DFT results

At the r2SCANh level, tetragonal B3 N2 P1 [No. 119] (ε_[110] = -2.4%, uniaxial) shows a computed band gap of 1.72 eV.
At the r2SCAN meta-GGA level, monoclinic Ga2 Hg1 S2 Se2 [No. 5] (under 1 GPa) shows a computed band gap of 1.68 eV.
According to PBEsol0+SOC, Cu2InAlS3Se [P1] has a computed band gap of 2.62 eV.
According to DFT (PBEsol), MgZn5S2Se2Te2 [C2] has a computed band gap of 1.13 eV.
Experiment gives Ba2ScTaO6 (Fm-3m) a band gap of 4.66 eV (powder, diffuse reflectance). According to HSE06 hybrid DFT, Ba2ScTaO6 [C2/m] has a computed band gap of 4.67 eV.
At the MS2 level, tetragonal Ru2 Sb1 Ti1 [No. 123] shows a computed band gap of 0.00 eV.
At the DFT-LDA level, rhombohedral AgSbF$_{6}$ (silver hexafluoroantimonate) [No. 148] (remark: doubtful: it relaxed to a cell whose proportions differ from the given one's by over 8%) shows a computed band gap of 1.35 eV.
According to HSE06 hybrid DFT, Ca2SnTe2Se [C2/m] has a computed band gap of 1.47 eV.
According to DFT-LDA, orthorhombic Co1 Ru5 Ta1 W1 [No. 71] has a computed band gap of 0.00 eV.
At the TPSS level, hexagonal Ag1 Rb1 S4 Sc2 [No. 187] shows a computed band gap of 1.87 eV.
At the DD-RSH-CAM level, hexagonal Al1 H1 P1 Rb1 [No. 186] shows a computed band gap of 3.39 eV.
At the HSE12 level, tetragonal Au1 Ga2 La3 [No. 123] shows a computed band gap of 0.00 eV.
When unstrained InSb (F-43m) is measured, the band gap is 0.16 eV. According to HSE12, wurtzite indium antimonide (sheared by +1.5% between the [0001] and [1-100] axes) has a computed band gap of 0.61 eV.
According to HSE06 hybrid DFT, Sn2Bi2TeS4 [Cm] has a computed band gap of 0.55 eV.
According to GW (G0W0@r2SCAN), BiSb3S4TeSe [Cm] has a computed band gap of 0.94 eV.
According to r2SCAN meta-GGA, tetragonal Al2 W1 Zn1 [No. 139] has a computed band gap of 0.00 eV.
According to HSE06 hybrid DFT, monoclinic F8 In1 Pd2 [No. 12] (ε_[010] = -0.5%, uniaxial) has a computed band gap of 0.00 eV.
At the GW (G0W0@HSE06) level, orthorhombic Ag1 Sc1 Se3 Sr1 [No. 63] shows a computed band gap of 2.31 eV.
According to DFT-LDA, monoclinic Br1 I1 Sn1 [No. 12] has a computed band gap of 1.72 eV.
According to RS-DDH, trigonal K$_{2}$SO$_{3}$ (potassium sulfite) [No. 164] has a computed band gap of 8.48 eV.
According to HSE06 hybrid DFT, K2Li4LaAcAs4 [C2/m] has a computed band gap of 1.55 eV.
At the HSE06 hybrid DFT level, triclinic Ge4 Ta1 V1 [No. 2] shows a computed band gap of 0.00 eV.
As measured, unstrained YCuO2 (phase not stated) has an optical gap of 3.5 eV. At the HSE06 hybrid DFT level, hexagonal delafossite YCuO$_{2}$ (sheared by +1.2% between the [11-20] and [1-100] axes) shows a computed band gap of 3.95 eV.
At the HSE06 hybrid DFT level, rhombohedral Au1 La1 O2 [No. 166] ((0001) plane strained biaxially by +1.5%, remaining dimensions unchanged) shows a computed band gap of 3.70 eV.